Crystal	Space group	Case	Method	Remark	Result	experiment
ordered Mg₀.₇₅Cd₀.₂₅O	Pm3̄m, cubic	-1% biaxial strain in the (111) plane	AM05	-	volume 10.5 Å³/atom	-
Mg₁₀TlIn	C2, monoclinic	-2.4% biaxial strain in the (001) plane	r2SCAN	-	lattice constant a 10.57 Å; lattice constant b 5.374 Å; lattice constant c 9.686 Å; density 3.552 g/cm³; mean distance to the nearest neighbour 3.090 Å; shortest distance from In to its first shell of neighbours 3.091 Å	-
La3NbO7	Cmcm	-3% uniaxial strain along [100]	MACE-MPA-0 (machine-learned potential)	-	volume 15.1 Å³/atom	unstrained La3NbO7 (Cmcm): volume 15.01 Å³/atom (diffraction)
ErSi2	P6/mmm	-2% biaxial strain in the (0001) plane	PBEsol	-	volume 17.5 Å³/atom	-
W₃VS₈	Pmm2, orthorhombic	+0.8% uniaxial strain along [100]	PBE+D3(BJ)	-	density of states within about 0.4 eV of the Fermi level 0.235 states/eV per atom; energy relative to the unstrained cell 0.716 meV/atom; uniaxial stress, positive in tension 1.761 GPa	-
InGa₂As₂Sb	P3m1, trigonal	-2.4% uniaxial strain along [1-100]	MACE-MPA-0 (machine-learned potential)	-	energy relative to the unstrained cell 2.486 meV/atom; uniaxial stress, positive in tension -1.176 GPa	-
SnSiO4	C2	at 4.5 GPa	PBE+D3(BJ)	-	electron effective mass 0.56 m_e	-
Mo₂CuNiAl₈	P4/mmm, tetragonal	-1.2% biaxial strain in the (100) plane	PET-MAD-S 1.6 (machine-learned potential)	-	volume 17.0 Å³/atom	-
CsCl-type VFe	-	-	LDA	-	density of states within about 0.2 eV of the Fermi level 1.479 states/eV per atom; mean Fermi velocity 2.599 10⁵ m/s; spin polarisation near the Fermi level 57.02 %; largest spin moment on one atom 0.744 μB	ordered moment 0.9 μB (for Fe, ordered alloy, sublattice average, slight atomic disorder, neutron diffraction)
K₂Hg₃Ge₂S₈	C2, monoclinic	-	rev-vdW-DF2	-	electron effective mass 0.37 m_e	-
Mo₃SnS₈	Pmm2, orthorhombic	-1.2% biaxial strain in the (010) plane	PBE+D3(BJ)	-	longest distance from Mo to its first shell of neighbours 2.440 Å; strain normal to the (010) plane 0.601 %	-
Cu	Fm3̄m, cubic	-	revTPSS	-	volume 11.2 Å³/atom	volume 11.81 Å³/atom (diffraction)
Hf2TaSe6	-	sheet, +0.8% biaxial strain in its plane	MACE-MPA-0 (machine-learned potential)	-	energy relative to the unstrained cell 1.088 meV/atom; mean in-plane stress, positive in tension 0.538 N/m	-
cubic BaZrO₃	Pm3̄m, cubic	at 8 GPa, started as R3m	PET-OMat-S (machine-learned potential)	-	enthalpy relative to the Pm-3m structure -0.68 meV/atom	-
NiO	Fm3̄m, cubic	+2.4% biaxial strain in the (001) plane, other dimensions held	LDA (VWN)	not the ground state	spin polarisation near the Fermi level -21.20 %	-
PbSiC2	P-6m2	-	r2SCAN+rVV10	-	bulk modulus 70 GPa	-
NbRuCuAl	Pmmm, orthorhombic	+0.8% biaxial strain in the (001) plane	r2SCAN	-	lattice constant a 3.122 Å; lattice constant b 4.283 Å; lattice constant c 4.379 Å; density 8.070 g/cm³; mean distance to the nearest neighbour 2.650 Å; shortest distance from Al to its first shell of neighbours 2.650 Å	-
Cu₄Cr₃NiO₈	C2/m, monoclinic	-	PBE+U	-	largest spin moment on one atom 2.980 μB	-
Ge₂O₃	Cmcm, orthorhombic	-	rev-vdW-DF2	-	electron effective mass 0.83 m_e	-
ScPO₄	I4̄, tetragonal	+2.4% biaxial strain in the (001) plane	PBE	doubtful	hole mass (harmonic mean over directions) 2.004 m_e	-
PtGeSeTe	P4/mmm, tetragonal	-	SCAN	doubtful: it includes the strain energy of another functional's geometry	formation energy -0.15 eV/atom	-
Ba₂ScTaO₆	P4/mmm, tetragonal	-	revTPSS	doubtful	electron effective mass 0.44 m_e	-
HfNbN2	P-6m2	-	PBE	-	density of states within about 0.2 eV of the Fermi level 0.337 states/eV per atom; mean Fermi velocity 4.673 10⁵ m/s	-
ordered NiGe₀.₂₅Si₀.₇₅	R3, rhombohedral	-0.5% biaxial strain in the (11-20) plane	r2SCAN	-	volume 11.5 Å³/atom	-
ordered Si₀.₅Ge₀.₅	P6₃/mmc, hexagonal	-	SevenNet-0 (machine-learned potential)	doubtful: it relaxed to a cell whose proportions differ from the given one's by over 8%	energy relative to the R-3m structure 292.2 meV/atom	-
Janus SnSSe	P3m1, trigonal	+0.5% biaxial strain in the (0001) plane	LDA	-	hole mass (harmonic mean over directions) 0.601 m_e	-
BaFe₂SnO₆	P4/mmm, tetragonal	on the lattice of PbFe2SnO6	r2SCAN	doubtful	density of states within about 0.2 eV of the Fermi level 0.352 states/eV per atom	-
ReC2	P63/mmc	on the lattice of ReB2	PBEsol	-	density of states within about 0.2 eV of the Fermi level 0.560 states/eV per atom	-
GdH₃O₃	P6₃/m, hexagonal	+1% biaxial strain in the (0001) plane	PBE	-	magnetic moment 1.00 μB/atom	unstrained GdH3O3 (P63/m): saturation moment per atom 0.9986 μB (powder, in a saturating field, 2 K, SQUID magnetisation)
Ca₂Hf₂SiCl₅	Immm, orthorhombic	-	PBEsol	-	formation energy -1.57 eV/atom	-
Pd8Ge3Si	Pmm2	at 16 GPa	LDA	-	volume 13.2 Å³/atom	-
ordered MoS₁.₅Te₀.₅	P3m1, trigonal	-	PBE+D3(BJ)	-	volume 18.8 Å³/atom	-